Simulation summary

NbMo3N4 (P-6m2) (P-6m2 ordered phase, 12% dissimilar pairs) was studied in r²SCAN, where its theoretical electronic band gap equals 0.00 eV. Within WC, Ir3Ru2PtSi3 (Amm2) is found to have a theoretical electronic band gap of 0.00 eV. WMo3Te8 (Pmm2) (+2% biaxial strain in the (010) plane, other dimensions held) was studied in r2SCAN+rVV10, where its theoretical electronic band gap equals 0.69 eV. A 2D slab of SnScSbSe4 was studied in r²SCAN, where its theoretical electronic band gap equals 0.98 eV. Within WC, KSnSb (P6_3mc) is found to have a theoretical electronic band gap of 0.29 eV. Experimentally, it has a band gap of 0.54 eV (powder, diffuse reflectance). tetragonal Mo2N (under biaxial strain of -1.5% in the (001) plane) was studied in WC, where its theoretical electronic band gap equals 0.00 eV. In experiments on unstrained Mo2N (phase not stated), the band gap is 0 eV (a metal, no gap). GeO (R-3m) (on the lattice of NiO) was studied in HSE, where its theoretical electronic band gap equals 0.00 eV. Cd3Br4Cl2 (P-1) (under biaxial strain of -3.6% in the (100) plane) was studied in PBE0@PBE, where its theoretical electronic band gap equals 4.93 eV. SnSi3C4 (P-43m) (-1.2% uniaxial strain parallel to [111]) was studied in DFT-LDA, where its theoretical electronic band gap equals 1.71 eV. WRuO4 (Cmmm) (under biaxial strain of -1.2% in the (001) plane) was studied in r²SCAN, where its theoretical electronic band gap equals 0.00 eV. A 2D slab of Zn2In2S5 (+2% equibiaxial in-plane strain) was studied in DFT-LDA, where its theoretical electronic band gap equals 0.00 eV. In6P3As2Sb (P-4m2) was studied in HSE06+D3(BJ), where its theoretical electronic band gap equals 0.67 eV. Within optB86b-vdW, Hf3Ti4N7 (C2/m) is found to have a theoretical electronic band gap of 0.00 eV. B1 InN (with the lattice vectors of ScN) was studied in HSE, where its theoretical electronic band gap equals 1.83 eV. Measurements on unstrained InN (phase not stated) find a band gap of 0.7 eV (approximate, revised value). Within GW (G0W0@PBE), ZnCdTe2 (P-4m2) is found to have a theoretical electronic band gap of 1.91 eV. Within WC, westerveldite (FeAs) (under biaxial strain of +1.2% in the (010) plane) is found to have a theoretical electronic band gap of 0.00 eV. As measured, unstrained FeAs (Pnma) has a band gap of 0 eV (metallic, no gap).